First-principles data

Q: What does DFT-LDA give for rhombohedral Ca₂N (R3̄m)?
A: The DOS near EF (about ±0.2 eV) is 0.306 states/eV per atom and the average Fermi velocity is 4.538 10⁵ m/s.

Task: estimate the DFT (PBE) result for the (001) surface plane of monoclinic AsIr₂S₂Sb (P2₁) (11.8 Å film).
Answer: EA 4.5 eV

Q: What does DFT (PBEsol) give for neutral F at an interstitial site in monoclinic ordered Al₀.₅Ga₀.₅B₂N₃ (Pm) (24-atom cell, from the pure elements)?
A: The formation enthalpy is 2.8 eV.

Task: estimate the DFT (PBE) result for a Zn dopant on an Al site (site 2 of 2) in trigonal Al₅GaN₆ (P31m) (20% Zn) (remark: doubtful).
Answer: total spin moment per cell 0.102 μB and largest on-site spin moment 0.017 μB

In experiments on Co3La2 (Cmce), the volume is 19.59 Å³/atom (diffraction).
Q: What does DFT (PBEsol) give for orthorhombic Co₃La₂ (Cmce)?
A: The volume is 18 Å³/atom.

Q: What does DFT (PBEsol) give for a neutral Si vacancy (site 3 of 4) in Si (P-1) (32-atom cell)?
A: The average outward movement of the atoms coordinating the defect site is -0.381 angstrom and the maximum change in position of a host atom is 0.612 angstrom.

Task: estimate the r2SCAN+D3(BJ) result for monoclinic InNa₅S₄ (P2₁/m).
Answer: calculated band gap 2.6 eV

Task: estimate the DFT (PBE) result for a neutral F interstitial in SnSi3Ge4 (P3m1) (32-atom cell).
Answer: DOS near EF (about ±0.4 eV) 0.085 states/eV per atom

Task: estimate the DFT (PBEsol) result for the (001) surface plane of C49 Si₂Ti (Cmcm) (8.9 Å film).
Answer: mean nearest-neighbour distance 2.464 angstrom, slab thickness d between the centres of the outermost atoms 7.334 angstrom and min. internuclear distance 2.366 angstrom

Experimentally, bulk FePd3 (Pm-3m) has a band gap of 0 eV (a metal, no gap).
Task: estimate the LDA (VWN) result for the (111) surface plane of L12 FePd₃ (9.0 Å film).
Answer: calculated band gap 0.0 eV

Q: What does HSE06@PBE give for the (112̄0) surface plane of rhombohedral ordered Sn₀.₅Ge₀.₅Se (R3m) (6.2 Å film)?
A: The valence band maximum below the vacuum level is 5.0 eV.

Task: estimate the DFT (PBEsol) result for the (101̄0) surface plane of trigonal FeMn₃Te₄ (P3̄m1) (3.5 Å film).
Answer: DOS near EF (about ±0.2 eV) 0.796 states/eV per atom, spin polarization ratio near the Fermi energy -19.05 % and largest on-site spin moment 3.707 μB

Q: What does MS2 give for orthorhombic ordered Ti₂Ta₀.₅Nb₀.₅Ru₃ (Amm2)?
A: The calculated band gap is 0.0 eV.

Q: What does BLYP give for a (0001) film of Ag (about 12 Å thick, with Cu for the outermost Ag)?
A: The E_vac − EF is 4.1 eV.

Q: What does DFT-LDA give for the (112̄0) surface plane of trigonal HgMnSeTe (P3m1) (4.4 Å film) (remark: not the ground state; doubtful: it includes the strain energy of another functional's geometry)?
A: The surface energy per unit area is 0.3 J/m^2.

Task: estimate the DFT (PBE) result for the (111) surface plane of Cu3Au-type MnNi₃ (6.2 Å film).
Answer: surface energy per unit area 2.0 J/m^2

Task: estimate the r2SCAN+rVV10 result for a neutral Te-site vacancy (site 7 of 7) in trigonal ordered W₀.₂₅Mo₀.₇₅Se₀.₂₅Te₁.₇₅ (P3m1) (36-atom cell).
Answer: average outward movement of the atoms coordinating the defect site -0.233 angstrom and maximum change in position of a host atom 0.268 angstrom

Task: estimate the DFT (PBEsol) result for the (100) surface plane of tetragonal GdNiSi (P4/nmm) (8.0 Å film).
Answer: net magnetic moment μ 2.4 Bohr magnetons per atom

Task: estimate the vdW-DF-cx result for an O dopant on a F site in fluorite CaF₂ (1 in 16).
Answer: total spin moment per cell 1 μB and largest on-site spin moment 0.668 μB

Experimentally, CrO4Ta (alloy, P42/mnm) has a band gap of 2.82 eV (UV-vis diffuse reflectance).
Q: What does HSE06 hybrid DFT give for orthorhombic CrO₄Ta (Pmn2₁) (remark: doubtful: the step to a band edge, which was taken from another method's bands, may not hold here)?
A: The calculated band gap is 2.1 eV.

In the lab, bulk O2Si (P42/mnm) shows an optical gap of 8.75 eV (single crystal, 290 K, optical absorption threshold).
Task: estimate the DFT (PBE) result for the (001) surface plane of stishovite (O₂Si) (P4₂/mnm) (4.0 Å film).
Answer: calculated band gap 1.9 eV

In the lab, S2Sn (P-3m1) shows an ionisation energy of 6.44 eV (single crystal, 300 K, slight surface contamination, possible band bending, XPS).
Task: estimate the DFT-LDA result for a nanosheet of 2H-S₂Sn (3 layers).
Answer: valence band maximum below the vacuum level 6.8 eV

Q: What does vdW-DF-cx give for a Hg dopant on a Ga site (site 1 of 4) in trigonal ordered GaSe₀.₇₅S₀.₂₅ (P3m1) (1 in 16) (remark: doubtful)?
A: The total spin moment per cell is 0.001 μB and the largest on-site spin moment is 0.000 μB.

Task: estimate the rSCAN result for the (11-20) surface of Ga2AlP2As (P3m1) (3.9 Å film).
Answer: valence band maximum below the vacuum level 5.9 eV